formula, space group, system, functional, remark, result, experiment
tetragonal Sc2MgPt4Ga, #123, -, r²SCAN, -, field gradient Vzz (Pt) -11.8 ×10²¹ V/m²; field gradient's asymmetry (Pt) 0.74, -
BaIn2O4, P21/m, "interstitial Ba, in the growth that favours it most", r²SCAN with HSE06 band edges, further charges may be stable, formation energy with Fermi level in mid gap 0.50 eV, -
trigonal Bi4VTe7, #164, -, r²SCAN + spin-orbit coupling, -, magnetic anisotropy energy -0.17 meV per magnetic atom, -
Rb6PuO6, R-3, -, r²SCAN+U, -, "sizes of spin moments (with spin-orbit coupling, Pu) 0.00 μB; net spin moment (with spin-orbit coupling) 0.00 μB per formula unit", -
RbHgGeSe3, C2/m, -, r²SCAN+rVV10, -, quadrupole coupling size (Hg) 610 MHz; highest NQR line (Hg) 307 MHz, -
LaNbSi, P4/nmm, -, r²SCAN, -, quadrupole coupling size (Nb) 7.22 MHz; highest NQR line (Nb) 1.20 MHz; field gradient Vzz (Si) -0.21 ×10²¹ V/m²; field gradient's asymmetry (Si) 0.01, -
orthorhombic VMnNiPt, #47, -, r²SCAN + spin-orbit coupling, -, "orbital moments (spins along c, Mn) 0.021 μB; orbital moments (spins along c, Ni) 0.000 μB; orbital moments (spins along a, V) -0.021 μB; orbital moments (spins along a, Mn) 0.015 μB", -
monoclinic BiScSe3, #11, -, HSE06 + spin-orbit coupling, -, undoped Seebeck coefficient with scattering by density of states (900 K) -1 μV/K, -
tetragonal V2CrIrN, #123, -, r²SCAN + spin-orbit coupling, -, magnetic anisotropy constant -2.80 MJ/m³; magnetic anisotropy energy -0.51 meV per magnetic atom, -
tetragonal SrMg2IrGa, #123, -, r²SCAN, -, field gradient Vzz (Ir) -15.7 ×10²¹ V/m²; field gradient's asymmetry (Ir) 0.00; quadrupole coupling size (Ir) 310 MHz; highest NQR line (Ir) 155 MHz, -
rhombohedral LaMnCo2, #166, -, r²SCAN + spin-orbit coupling, -, "orbital moments (spins along c, Mn) 0.036 μB; orbital moments (spins along a, Mn) -0.003 μB", -
Co3Ni, Cmmm, -, r²SCAN + spin-orbit coupling, -, "orbital moments (spins along c, Ni) 0.037 μB", -
tetragonal SrLaMg2Co, #123, -, r²SCAN + spin-orbit coupling, -, magnetic anisotropy constant 0.096 MJ/m³; magnetic anisotropy energy 0.085 meV per magnetic atom, -
51R-SiC, -, holes in the valence band, r²SCAN + spin-orbit coupling, -, Seebeck coefficient at 300 K (doping 1e+18 per cm³) 604 μV/K; Seebeck coefficient at 300 K (doping 1e+19 per cm³) 406 μV/K; Seebeck coefficient at 300 K (doping 1e+20 per cm³) 213 μV/K; Seebeck coefficient at 300 K (doping 1e+21 per cm³) 69 μV/K, -
orthorhombic Cs2CuAuF8, #71, gold-197 Mössbauer spectra, r²SCAN, -, quadrupole splitting (Au) -1.45 mm/s; field gradient Vzz (Au) -13.4 ×10²¹ V/m²; field gradient's asymmetry (Au) 0.30, -
cubic UIr3, #221, iridium-193 Mössbauer spectra, r²SCAN, -, quadrupole splitting (Ir) -1.33 mm/s; field gradient Vzz (Ir) -8.61 ×10²¹ V/m²; field gradient's asymmetry (Ir) 0.00, -
MgRhPtSn, I-4m2, -, r²SCAN, -, field gradient Vzz (Pt) 14.2 ×10²¹ V/m²; field gradient's asymmetry (Pt) 0.00, -
tetragonal Ir2HfGa, #123, -, r²SCAN, -, quadrupole coupling size (Hf) 1191 MHz; highest NQR line (Hf) 255 MHz, -
monoclinic NaOsCl5, #15, -, r²SCAN+rVV10, -, quadrupole coupling size (Os) 393 MHz; highest NQR line (Os) 208 MHz, -
Zn(0001)–LaScO3(100) (orthorhombic perovskite structure) interface, -, -, r²SCAN+rVV10, this method failed a lab check: a work of adhesion's change between two substrates, contact angle 81 degrees, -
orthorhombic TiSn7O16, #71, "point defect Al_Ti, in the growth limit that most favours this defect", r²SCAN with HSE06 band edges, further charges may be stable, formation energy with Fermi level in mid gap 1.09 eV, -
monoclinic La6CoAu2N, #14, gold-197 Mössbauer spectra, r²SCAN, -, quadrupole splitting (Au) -1.65 mm/s; field gradient Vzz (Au) -13.9 ×10²¹ V/m²; field gradient's asymmetry (Au) 0.85, -
YPtSb, F-43m, -, revTPSS, -, lattice constant a 6.547 Å, a = 6.516 Å (diffraction)
orthorhombic V2FePt3, #65, -, r²SCAN + spin-orbit coupling, -, "orbital moments (spins along b, Fe) 0.066 μB; orbital moments (spins along a, Fe) 0.058 μB", -